{"compound": "SbAs9Cl26", "space_group": "P1", "method": "HSE06", "computed least direct gap [eV]": 2.25}
{"compound": "Ca₃Sc₄O₈", "space_group": "P4₃32, cubic", "method": "r²SCAN", "bulk modulus [GPa]": 139}
{"compound": "SbOF", "space_group": "P21/c", "method": "r2SCAN+rVV10", "volume [Å³/atom]": 15.9, "experiment": "SbOF (Pnma): volume = 16.62 Å³/atom (diffraction)"}
{"compound": "PtSi₂As₂", "space_group": "P2₁/c, monoclinic", "method": "r2SCAN+rVV10", "bulk modulus [GPa]": 125}
{"compound": "Ca₈Pd₇Ag", "space_group": "Pm3̄m, cubic", "system": "spin-orbit: if heavy", "method": "r²SCAN", "phonon-limited resistivity at 300 K along the best direction in r2SCAN, with any correction for spin-orbit coupling [μΩ cm]": 10.89, "ratio of the highest to the lowest resistivity by direction in r2SCAN, with any correction for spin-orbit coupling": 1.00, "phonon-limited resistivity at 77 K by Ziman's formula in r2SCAN, with any correction for spin-orbit coupling [μΩ cm]": 2.31, "rise of the phonon-limited resistivity with temperature at 300 K in r2SCAN, with any correction for spin-orbit coupling [% per K]": 0.345, "Drude lifetime of the electrons at 300 K in r2SCAN, with any correction for spin-orbit coupling [fs]": 24.8, "plasma energy in r2SCAN, with any correction for spin-orbit coupling [eV]": 4.26}
{"compound": "Ti7NbN8", "space_group": "Fm-3m", "method": "r²SCAN", "resistivity at 300 K of a square wire 8 nm wide in r2SCAN [μΩ cm]": 31.9}
{"compound": "D023 MgAg₃", "method": "r²SCAN", "lowest optical vibration at Γ [cm⁻¹]": 77, "highest vibration at Γ, without the longitudinal shift [cm⁻¹]": 219}
{"compound": "NiIrO₄", "space_group": "Cmmm, orthorhombic", "method": "r²SCAN", "largest atomic moment [μB]": 1.47, "magnetisation [T]": 0.00, "size of the spin polarisation at Fermi level [%]": 0.00, "lead of parallel spins over the best other order [meV per magnetic atom]": -16}